Calculated properties

We ran PBEsol on C54 titanium disilicide (Fddd, orthorhombic) and found that its electrical resistivity at 300 K is 10.8 uOhm cm. When it is measured, the resistivity is 18 μΩ cm (298 K). When Ag4Cl3Br (Pm-3m) is calculated with vdW-DF-cx, the mean atomic volume is 21.1 A^3/atom. We ran GW (G0W0 from PBEsol) on Na2SrBiF (P4/mmm, #123) and found that its computed E<sub>g</sub>^dir is 1.218 eV. We ran B3PW91 on NNaSn (P6<sub>3</sub>mc, hexagonal) and found that its computed electronic band gap is 2.31 eV. We ran GW (G0W0 from r2SCAN) on cadmium(II) selenide (CdSe) (R3m, rhombohedral) (in the CdS lattice) and found that its computed E<sub>g</sub>^dir is 1.752 eV. Experiment gives unstrained CdSe (hexagonal, P63mc) a band gap of 1.74 eV. We ran DSH+SOC on Sr2AlNbO6 (I4/m) (+2.4% uniaxial strain along [110], other dimensions held) and found that its computed E<sub>g</sub>^dir is 5.676 eV. When 3R-gallium monoselenide is calculated with HSE06+D3, the computed E<sub>g</sub>^dir is 1.914 eV. In the lab, it shows a band gap of 2.0 eV. We ran HSE06 on AlGaN<sub>2</sub> (R-3m, rhombohedral) (under an applied pressure of 8 GPa) and found that its mean atomic volume is 8.5 A^3/atom.